DFT results

Formula; Space group; Case; Functional; Result; lab value
NaAuSe; Cmcm, no. 63; -; HSE; "mass density 6.328 g/cc; mean distance to the closest neighbouring atom 2.598 Å; a-axis length 5.745 Å; b-axis lattice constant 7.332 Å; c-axis lattice parameter 7.449 Å; mean Na-site bond distance (CN = 13) 3.532 Å"; -
ZrSiC2; R3m, no. 160; -; r²SCAN; "mass density 4.460 g/cc; mean distance to the closest neighbouring atom 1.991 Å; a-axis length 3.313 Å; c-axis lattice parameter 67.36 Å; mean Zr-site bond distance (CN = 4) 2.146 Å"; -
La3Pt3Bi4; I-43d; -1% biaxial strain in the (001) plane; r²SCAN; "mass density 11.50 g/cc; mean distance to the closest neighbouring atom 2.926 Å; shortest Bi–neighbor distance in the first coordination shell 2.845 Å; maximum distance from Bi to its first-shell neighbors 2.866 Å; perpendicular strain ε_⊥ along the (001) normal 1.219 %"; -
rock-salt NbC; Fm-3m; +0.8% biaxial strain in the (110) plane; r²SCAN; "mass density 7.655 g/cc; mean distance to the closest neighbouring atom 2.245 Å; shortest Nb–neighbor distance in the first coordination shell 2.245 Å; maximum distance from Nb to its first-shell neighbors 2.259 Å; perpendicular strain ε_⊥ along the (110) normal -0.471 %"; unstrained NbC (Fm-3m): density = 7.788 g/cm³
TiGa7; Fm-3m, no. 225; (001) plane strained biaxially by +1%; r²SCAN; "mass density 6.644 g/cc; mean distance to the closest neighbouring atom 2.863 Å; shortest Ga–neighbor distance in the first coordination shell 2.863 Å; maximum distance from Ga to its first-shell neighbors 2.890 Å; perpendicular strain ε_⊥ along the (001) normal -0.925 %"; -
MgTaCo2; Fm-3m, no. 225; -; r²SCAN; "mass density 9.925 g/cc; mean distance to the closest neighbouring atom 2.599 Å; a-axis length 6.002 Å; mean Co-site bond distance (CN = 8) 2.599 Å"; -
AgNCO; R3m; -; r²SCAN; "mass density 4.178 g/cc; mean distance to the closest neighbouring atom 1.491 Å; a-axis length 3.661 Å; c-axis lattice parameter 15.39 Å; mean Ag-site bond distance (CN = 6) 2.529 Å"; -
EuZnBi; P63/mmc, no. 194; -; GGA-PBEsol; "mass density 9.262 g/cc; mean distance to the closest neighbouring atom 3.030 Å; a-axis length 4.948 Å; c-axis lattice parameter 7.210 Å; mean Zn-site bond distance (CN = 3) 2.857 Å"; -
SiSb4Se7; P-3m1, no. 164; -; r2SCAN+rVV10; "mass density 5.707 g/cc; mean distance to the closest neighbouring atom 2.792 Å; a-axis length 3.994 Å; c-axis lattice parameter 22.49 Å; mean Sb-site bond distance (CN = 6) 2.889 Å"; -
MgCdGe2O4; Pmm2, no. 25; -; r2SCAN+D3(BJ); "mass density 5.019 g/cc; mean distance to the closest neighbouring atom 1.967 Å; a-axis length 3.208 Å; b-axis lattice constant 8.012 Å; c-axis lattice parameter 4.454 Å; mean Ge-site bond distance (CN = 4) 2.038 Å"; -
CTe2; P42/mnm; at 1.5 GPa; r2SCAN+D3(BJ); "mass density 4.653 g/cc; mean distance to the closest neighbouring atom 1.902 Å; avg. 1NN shell distance (Te site) 1.902 Å"; -
LiHfRh4Zn2; P4/mmm; -; r²SCAN; "mass density 10.74 g/cc; mean distance to the closest neighbouring atom 2.619 Å; a-axis length 4.312 Å; c-axis lattice parameter 6.054 Å; mean Li-site bond distance (CN = 14) 2.827 Å"; -
BaIr2Ga5; Immm, no. 71; -; r²SCAN; "mass density 8.762 g/cc; mean distance to the closest neighbouring atom 2.578 Å; a-axis length 4.229 Å; b-axis lattice constant 7.173 Å; c-axis lattice parameter 10.88 Å; avg. 1NN shell distance (Ga site) 2.519 Å"; -
KMnSb; P4/nmm, no. 129; -; GGA-PBEsol; "mass density 4.325 g/cc; mean distance to the closest neighbouring atom 2.957 Å; a-axis length 4.500 Å; c-axis lattice parameter 8.184 Å; mean K-site bond distance (CN = 18) 3.926 Å"; a = 4.629 Å (powder, 11 K, neutron diffraction)
Ba6ScPbO2; P4/mmm, no. 123; ordered P4/mmm structure with 67% unlike-atom pairs; r²SCAN; "mass density 5.408 g/cc; mean distance to the closest neighbouring atom 2.978 Å"; -
VNi7; Fm-3m; +2% biaxial strain in the (001) plane; GGA-PBEsol; "mass density 8.951 g/cc; mean distance to the closest neighbouring atom 2.457 Å; shortest Ni–neighbor distance in the first coordination shell 2.457 Å; maximum distance from Ni to its first-shell neighbors 2.512 Å; perpendicular strain ε_⊥ along the (001) normal -2.544 %"; -